Within rev-vdW-DF2, AlCsS2 in No. 15 (+1.6% strain applied along the [010] axis) is found to have a V/N of 31.0 Å^3/atom.

Within LAK, BaNi3Zn2 in No. 191 is found to have a V/N of 17.2 Å^3/atom.

Within WC, CsF6GeLi in No. 149 ((0001) in-plane biaxial strain of +3%) is found to have a V/N of 17.7 Å^3/atom.

BiInSe2 in No. 160 was studied in SevenNet-l3i5 (machine-learned potential), where its V/N equals 31.1 Å^3/atom.

Ni6SnTa in No. 123 was studied in BEEF-vdW, where its V/N equals 12.9 Å^3/atom.

HfN4Y3 in No. 65 was studied in DFT-PBEsol, where its V/N equals 13.4 Å^3/atom.

Rb2NbSeCl5 in I4mm (at 4 GPa) was studied in r2SCAN+D3(BJ), where its V/N equals 24.5 Å^3/atom.

Within GFN1-xTB (tight binding), ordered Ga0.25Al0.75As0.75Sb0.25 in No. 8 ((100) in-plane biaxial strain of -0.5%) is found to have a V/N of 23.0 Å^3/atom.

ordered Cs0.2Rb0.4K0.4H in No. 12 was studied in DFT (LDA), where its V/N equals 22.6 Å^3/atom.

Within r2SCAN+D4, bismuth oxyselenide (Bi2O2Se) in No. 71 is found to have a V/N of 22.4 Å^3/atom. Measurements on Bi2O2Se (I4/mmm) find a volume of 18.49 Å³/atom (diffraction).

Within r2SCAN+rVV10, BaIPb in No. 166 is found to have a V/N of 43.4 Å^3/atom.

SrCaIn2Sn8 in C2/m was studied in DFT (LDA), where its V/N equals 27.0 Å^3/atom.

Within DFT-HSE06, CV2Zn2 in No. 166 is found to have a V/N of 12.5 Å^3/atom.

Within vdW-DF-cx, half-Heusler IrSbTi in No. 216 (external pressure of 2 GPa) is found to have a V/N of 18.9 Å^3/atom.

Si4CGe3 in P-4m2 was studied in r2SCAN-L, where its V/N equals 18.1 Å^3/atom.

MgRhZr2 in No. 99 (+0.5% strain applied along the [110] axis) was studied in optB88-vdW, where its V/N equals 19.7 Å^3/atom.

Within DFT-r2SCAN, A15 trichromium silicide is found to have a V/N of 11.2 Å^3/atom. In experiments on Cr3Si (Pm-3n), the volume is 11.81 Å³/atom (diffraction).

Se4Si3 in No. 55 (+1.6% strain applied along the [010] axis) was studied in DFT-r2SCAN, where its V/N equals 22.9 Å^3/atom.

ordered TiGe0.5Si0.5 in No. 51 was studied in DFT-PBEsol, where its V/N equals 16.9 Å^3/atom.

Cd2GaNaO4 in No. 121 was studied in MACE-MPA-0 (machine-learned potential), where its V/N equals 15.3 Å^3/atom.

Within DFT-HSE06, ordered Sn2.5Ge0.5SiC in No. 8 is found to have a V/N of 22.2 Å^3/atom.

infinite-layer CaCuO2 (+1% strain applied along the [100] axis) was studied in rev-vdW-DF2, where its V/N equals 12.0 Å^3/atom.

Within DFT-r2SCAN, Co2PtPd in P4/mmm is found to have a V/N of 13.3 Å^3/atom.

Within r2SCAN+D3(BJ)-ATM, MgScNO in Pmma is found to have a V/N of 12.2 Å^3/atom.